Calculated properties

crystal	space group	system	theory	remark	result	expt.
AgZr₃	I4/mmm	-	HISS	-	calculated energy gap 0.00 eV	-
GaNi₄Y	Cmmm	-	PET-OMat-S (machine-learned potential)	without LO-TO splitting	highest-frequency Γ mode without LO–TO splitting 312 cm-1	-
N₃Sc₂Ti	I4/mmm	-	DFT-HSE06	-	lowest q = 0 optical phonon frequency ν_opt (minus sign if imaginary) 250.8 cm-1	-
Ba₂ClH₃	P-3m1	-	SevenNet-0 (machine-learned potential)	-	V/N 21.1 Å3/atom	-
AuMg₃Pt₂	P4/mmm	-	DFT-PBEsol	without LO-TO splitting	highest-frequency Γ mode without LO–TO splitting 317 cm-1	-
As₃Ga₃NSb	Pm	-	DFT-r2SCAN	-	density 5.626 g/cm^3; average distance from each atom to its closest neighbor 2.251 Å; lattice parameter along the a axis 5.088 Å; b-axis length 3.789 Å; c 8.722 Å; conventional unit cell angle β 90.11 °	-
NbSn3S8	P-3m1	-	DFT-PBEsol	doubtful: it includes the strain energy of another functional's geometry	energy relative to the composition-weighted average of SnS₂ and NbS₂ in their P-3m1 forms 70.84 meV/atom	-
Ga4PAs2Sb	Pmm2	-	DFT-HSE06	-	calculated energy gap 1.04 eV	-
LaInSe2	R3m	on the lattice of YInSe2	DFT-PBEsol	-	lowest q = 0 optical phonon frequency ν_opt (minus sign if imaginary) 58.66 cm-1	-
BaSrGe	F-43m	-	DFT-PBEsol	-	V/N 39.0 Å3/atom	-
WIrO4	Cmmm	-	TPSS	-	DOS near EF (about ±0.2 eV) 0.252 states/eV per atom	-
CTaZr	P2₁/m	-	optB88-vdW	-	V/N 15.4 Å3/atom	-
D019 WCo3	P63/mmc	-1% uniaxial strain along [0001]	PET-OMat-S (machine-learned potential)	without LO-TO splitting	highest-frequency Γ mode without LO–TO splitting 306 cm-1	-
BaAl2O4	Ama2	-1% biaxial strain in the (001) plane	DFT-r2SCAN	-	lowest q = 0 optical phonon frequency ν_opt (minus sign if imaginary) 31.56 cm-1; average electronic part of the relative permittivity 2.875; polarization-averaged long-wavelength refractive index 1.696	unstrained BaAl2O4 (P63): refractive index 1.683 (at 589 nm)
Bi₈S₉Te₃	Pm	-	HSE06+D3(BJ)	-	calculated energy gap 1.12 eV	-
Ba₂GeSiZn₂	P-6m2	-	PET-MAD-S 1.6 (machine-learned potential)	-	enthalpy of formation -0.55 eV atom⁻¹	-
RbLiCdO2	C2/m	+1% biaxial strain in the (001) plane	DFT-PBEsol	-	V/N 16.2 Å3/atom	-
Ruddlesden-Popper Sr2TiO4	I4/mmm	+2.4% shear strain between [110] and [001]	DD-r2SCANH	-	calculated energy gap 4.30 eV	unstrained Sr2TiO4 (I4/mmm): band gap 3.5 eV (powder, UV-Vis against BaSO4)
AlCu₂Sr	P6₃/mmc	-	DFT-PBEsol	-	DOS near EF (about ±0.2 eV) 0.468 states/eV per atom; Voigt–Reuss–Hill shear modulus 27.45 GPa; polycrystalline Young's modulus (Hill) 71.15 GPa; stiffness matrix element C11 138.5 GPa; stiffness matrix element C12 53.00 GPa; stiffness matrix element C13 20.43 GPa	-
LaMnFeGe2	I-4m2	on the lattice of LaMnFeSi2	HSE03	-	calculated energy gap 0.00 eV	-
zinc-blende MgSe	F-43m	-	PET-MAD-S 1.6 (machine-learned potential)	-	V/N 26.4 Å3/atom	-
GeRhRuTi	F-43m	in the unit cell of MnRuRhGe	vdW-DF2	without LO-TO splitting	highest-frequency Γ mode without LO–TO splitting 209 cm-1	-
AgAuNi₂Si₄Sr₂	C222	-	DFT-PBEsol	-	DOS near EF (about ±0.2 eV) 0.558 states/eV per atom; Voigt–Reuss–Hill shear modulus 50.81 GPa; polycrystalline Young's modulus (Hill) 130.3 GPa; νH 0.282; longitudinal sound speed in the polycrystalline material 5.017 km/s; polycrystalline shear wave velocity 2.764 km/s	-
AgBiCu	I4mm	-	DFT-PBEsol	doubtful: differences from other cells or methods may come from unequal k-meshes, smearings or other settings	lowest q = 0 optical phonon frequency ν_opt (minus sign if imaginary) 46.13 cm-1	-